- Ag2Sn3GeTe6 (space group P-1): DFT (LDA) mean density of states in a window of roughly ±0.4 eV centred on EF 0.368 states/eV per atom
- MgLa2CoC (space group P4/mmm), P substituting for C, 1 in 6: DFT-PBEsol mean density of states in a window of roughly ±0.4 eV centred on EF 0.726 states/eV per atom
- Ga2NAs (space group Pm), C substituting for N (site 3 of 3), 1 in 6: DFT (LDA) mean density of states in a window of roughly ±0.4 eV centred on EF 0.103 states/eV per atom
- Ru4Cu3O12 (ruthenium copper oxide) (space group Im-3, cubic), Sn incorporated on the Ru sublattice (SnRu), 12.5% Sn substitution: DFT-r2SCAN mean density of states in a window of roughly ±0.4 eV centred on EF 0.597 states/eV per atom
- Ti5C4N (space group Immm, orthorhombic): DFT-PBEsol mean density of states in a window of roughly ±0.4 eV centred on EF 0.209 states/eV per atom
- Y6In2CO (space group Fm-3m): HISS mean density of states in a window of roughly ±0.4 eV centred on EF 0.373 states/eV per atom
- Cu2SiSe3 (space group Imm2, orthorhombic), Sb incorporated on the Se sublattice (SbSe) (next to 3 Cu and 1 Si), 1 of 15 replaced: DFT-r2SCAN mean density of states in a window of roughly ±0.4 eV centred on EF 0.188 states/eV per atom
- intermetallic Sc2Sn3Bi (space group I41/amd, tetragonal), neutral Bi on the Sc site (BiSc), 24 atoms/cell: r2SCAN+SOC mean density of states in a window of roughly ±0.4 eV centred on EF 0.462 states/eV per atom
- HfTi4N5 (hafnium titanium nitride) (space group I4/mmm, tetragonal), Ta incorporated on the Hf sublattice (TaHf), 1 of 5 replaced: TM mean density of states in a window of roughly ±0.4 eV centred on EF 0.416 states/eV per atom
- Ti3AlC (titanium aluminum carbide) (space group Cmcm, orthorhombic), N incorporated on the C sublattice (NC), 1 of 6 replaced: DFT-r2SCAN mean density of states in a window of roughly ±0.4 eV centred on EF 0.623 states/eV per atom
- Nb4CoAs (niobium cobalt arsenide) (space group P4/mcc, tetragonal), neutral As on the Nb site (AsNb), 24 atoms/cell: vdW-DF-cx mean density of states in a window of roughly ±0.4 eV centred on EF 0.828 states/eV per atom
- ZrWMo2S8 (zirconium tungsten molybdenum sulfide) (space group P-6m2, hexagonal), Cr incorporated on the Mo sublattice (CrMo), 1 of 6 replaced: OFR2 mean density of states in a window of roughly ±0.4 eV centred on EF 0.151 states/eV per atom
- AuNiSb (gold nickel antimonide) (space group F-43m, cubic), neutral B at an interstitial site (B_{i}), 24 atoms/cell: DFT-HSE06 mean density of states in a window of roughly ±0.4 eV centred on EF 0.353 states/eV per atom
- intermetallic Ti2NbCo6Pt3 (space group Pm, monoclinic), Ni incorporated on the Pt sublattice (NiPt) (next to 8 Co, 2 Nb and 2 Ti), 1 of 6 replaced: r2SCAN+rVV10 mean density of states in a window of roughly ±0.4 eV centred on EF 0.497 states/eV per atom, DOS spin polarization near EF -77.87 %, total spin magnetic moment of the cell 9.13 μ_B, maximum local spin moment 1.416 μ_B
- Mg3Y3CuZnAl (space group P-6, hexagonal), La incorporated on the Y sublattice (LaY), 1 of 9 replaced: vdW-DF3-opt2 mean density of states in a window of roughly ±0.4 eV centred on EF 0.797 states/eV per atom
- Hf2Pt3Se5Te5 (space group Cm), Cl substituting for Se (site 1 of 5), 1 in 10: TM mean density of states in a window of roughly ±0.4 eV centred on EF 0.235 states/eV per atom
- intermetallic V5Al (space group C2/m, monoclinic), Ta incorporated on the vanadium sublattice (Ta_{V}) (site 2 of 3), 1 of 20 replaced: HISS mean density of states in a window of roughly ±0.4 eV centred on EF 0.538 states/eV per atom
- RuIr3O8 (ruthenium iridium oxide) (space group R-3, rhombohedral), neutral O-site vacancy (VO) (next to 2 Ir and 1 Ru), 24 atoms/cell: r2SCAN+SOC (remark: doubtful: the average over energy may be far from the value at the Fermi level itself, and can even change the other way) mean density of states in a window of roughly ±0.4 eV centred on EF 0.590 states/eV per atom
- MoN (space group P3m1), Bi substituting for Mo, 1 in 18: DFT-HSE06 mean density of states in a window of roughly ±0.4 eV centred on EF 0.407 states/eV per atom
- EuCu2Ge2 (space group Fmmm): rMS-RPBEl mean density of states in a window of roughly ±0.4 eV centred on EF 1.480 states/eV per atom, DOS spin polarization near EF 79.26 %, maximum local spin moment 6.472 μ_B [expt.: EuCu2Ge2 (I4/mmm): ordered moment = 6.7 μB (polycrystal, for Eu, 5 K, neutron powder diffraction)]
- intermetallic TiTa2Mo6 (space group P-31m, trigonal), Cr incorporated on the Mo sublattice (CrMo), 1 of 18 replaced: DFT-r2SCAN mean density of states in a window of roughly ±0.4 eV centred on EF 0.678 states/eV per atom
- Sc3Si5 (scandium silicide) (space group P31m, trigonal), Al incorporated on the Si sublattice (AlSi) (6-fold site), 1 of 15 replaced: DFT-r2SCAN mean density of states in a window of roughly ±0.4 eV centred on EF 0.328 states/eV per atom
- intermetallic AuCu2Zn (space group P4/mmm, tetragonal), Ga incorporated on the Zn sublattice (GaZn), 1 of 8 replaced: DFT-HSE06 mean density of states in a window of roughly ±0.4 eV centred on EF 0.244 states/eV per atom
- AuGa2Se4 (gold gallium selenide) (space group P-42m, tetragonal), Ge incorporated on the Ga sublattice (GeGa), 1 of 8 replaced: DFT-r2SCAN mean density of states in a window of roughly ±0.4 eV centred on EF 0.419 states/eV per atom
- SnGe (tin germanide) (space group Cm, monoclinic), P incorporated on the Ge sublattice (PGe) (next to 2 Ge and 2 Sn), 1 of 18 replaced: DFT-r2SCAN mean density of states in a window of roughly ±0.4 eV centred on EF 0.119 states/eV per atom
- Ni3Si4 (nickel silicide) (space group P-1, triclinic), neutral Si-site vacancy (VSi) (6-fold site), 35 atoms/cell: DFT-HSE06 mean density of states in a window of roughly ±0.4 eV centred on EF 0.274 states/eV per atom
- intermetallic Hf3NbCo8 (space group R3m, rhombohedral): DFT-r2SCAN mean density of states in a window of roughly ±0.4 eV centred on EF 0.895 states/eV per atom, DOS spin polarization near EF -6.20 %, maximum local spin moment 1.439 μ_B
- GdRu3B2 (space group P6/mmm), neutral Gd vacancy, 36-atom cell: DFT-r2SCAN mean density of states in a window of roughly ±0.4 eV centred on EF 0.668 states/eV per atom, DOS spin polarization near EF 28.33 %, total spin magnetic moment of the cell 28.53 μ_B, maximum local spin moment 6.866 μ_B
- NaRaAgAs2 (sodium radium silver arsenide) (space group F222, orthorhombic): LAK mean density of states in a window of roughly ±0.4 eV centred on EF 0.107 states/eV per atom
- Ca2Ru2O7 (space group I41/amd): rev-vdW-DF2 mean density of states in a window of roughly ±0.4 eV centred on EF 0.647 states/eV per atom
- PdW15 (space group Cmmm), middle pair: DFT-HSE06 mean density of states in a window of roughly ±0.4 eV centred on EF 0.393 states/eV per atom
- WMo7 (space group R-3m), Mn substituting for Mo (site 1 of 3), 1 in 28: MS-B86bl mean density of states in a window of roughly ±0.4 eV centred on EF 0.609 states/eV per atom, DOS spin polarization near EF 7.08 %, total spin magnetic moment of the cell 3.306 μ_B, maximum local spin moment 3.212 μ_B